Calculated properties

compound; space group; case; method; remark; result; lab value
Cu3Au-type HfIr3; -; -; vdW-DF-cx; -; theoretical energy gap 0.0 eV; -
alpha-Si3N4; -; uniaxial strain ∥ [0001]: -2.4%; DFT (PBE); -; cell volume per atom 11 Å³/atom; unstrained Si3N4 (P31c): volume 10.49 Å³/atom (diffraction)
Sb6STe8; -; nanosheet, in-plane strain: +2.4%, biaxial; HSE03; -; ionization energy 5.3 eV; -
Zr3Ta3Ga4; No. 38; (001)-plane biaxial strain: +0.8%; DFT (PBE); -; "unit cell dimension a 3.569 angstrom; unit-cell edge length b 10.19 angstrom; c lattice constant 10.13 angstrom; mass density 9.868 g/cc; mean nearest-neighbour (NN) spacing 2.651 angstrom; minimum distance from Ga to its nearest neighbors 2.479 angstrom"; -
wurtzite CdTe; P63mc; -0.8% biaxial strain in the (0001) plane; SevenNet-l3i5+D3(BJ) (machine-learned potential); without LO-TO splitting; top zone-centre optical mode 146 1/cm; unstrained CdTe (F-43m): highest zone-centre phonon 141 cm⁻¹ (Raman scattering)
cubic K2SnCl6; -; (001)-plane biaxial strain: +2.25%; DFT (PBE); -; theoretical smallest direct gap 2.440 eV; -
SrB6; No. 221; -; MACE-MPA-0 (machine-learned potential); -; ΔH_f -0.5 eV atom⁻¹; formation enthalpy -50.4 kcal/mol (298 K)
V2WMoS8; No. 187; -; DFT (PBE); -; "electronic density of states near the Fermi level (within about 0.4 eV) 0.272 states/eV per atom; spin polarisation of the electronic states near the Fermi level -22.25 %; maximum site-projected spin moment 0.917 μB"; -
MoNi2Cu; P-6m2; -; DFT (PBE); -; "mass density 9.103 g/cc; mean nearest-neighbour (NN) spacing 2.557 angstrom; unit cell dimension a 2.662 angstrom; c lattice constant 8.231 angstrom; mean Mo-site bond distance (CN = 12) 2.626 angstrom"; -
B2 MgAu; Pm-3m; -; BLYP; -; cell volume per atom 19 Å³/atom; volume 17.31 Å³/atom (diffraction)
ordered Sn0.5Si2.5N4; No. 166; -; DFT (PBEsol); -; static dielectric constant ε_0 14; -
Mg2Cd4S3Te3; P3m1; -; DFT-LDA; doubtful: it includes the strain energy of another functional's geometry; ΔH_f -0.7 eV atom⁻¹; -
ordered Cd0.5Hg0.5Te; No. 115; -; PBE0; -; theoretical smallest direct gap 1.114 eV; -
hexagonal BaVSe3; -; -; r2SCAN meta-GGA; -; theoretical energy gap 0.0 eV; -
ordered GaP0.5As0.5; No. 156; -; PET-MAD-S 1.6 (machine-learned potential); -; cell volume per atom 21 Å³/atom; -
RuCo; No. 156; (0001)-plane biaxial strain: -2%; r2SCAN meta-GGA; -; "electronic density of states near the Fermi level (within about 0.2 eV) 0.997 states/eV per atom; spin polarisation of the electronic states near the Fermi level -7.47 %; maximum site-projected spin moment 1.903 μB"; -
Hf7V; No. 187; (0001)-plane biaxial strain: +1%; DFT (PBEsol); doubtful; "energy difference ΔE with respect to the unstrained lattice 2.388 meV per atom; half-trace of the in-plane stress tensor (compression negative) 1.742 GPa"; -
ordered Ge0.5Sn0.5; No. 225; -; DFT-LDA; -; K_0 71 GPa; -
fluorite-type GeO2; -; -; DFT-LDA; doubtful: it includes the strain energy of another functional's geometry; ΔH_f -1.4 eV atom⁻¹; GeO2 (phase not stated): formation enthalpy -580 kJ/mol (298 K)
BeZnO2; No. 156; (0001)-plane biaxial strain: +0.75%; GW (G0W0 from PBE); -; theoretical smallest direct gap 4.085 eV; -
Zr3S4Se2; No. 164; -; PBE+D3(BJ); -; cell volume per atom 23 Å³/atom; -
HfO2; P42/nmc; +2.4% uniaxial strain along [001], other dimensions held; AM05; -; theoretical smallest direct gap 4.723 eV; unstrained HfO2 (monoclinic, P21/c): smallest direct gap 5.61 eV (powder, 300 K, diffuse reflectance)
Hf2NbTiO8; No. 25; -; SevenNet-l3i5 (machine-learned potential); -; wavenumber of the lowest-lying optical phonon at the Brillouin zone centre (negative if imaginary) -85.83 1/cm; -
MgCdZn2O4; No. 38; uniaxial strain ∥ [010]: +1.6%; vdW-DF-cx; -; "m_h* (harmonic average over directions) 0.537 m_0; energy difference ΔE with respect to the unstrained lattice 1.044 meV per atom; uniaxial stress (+ tensile, − compressive) 1.510 GPa"; -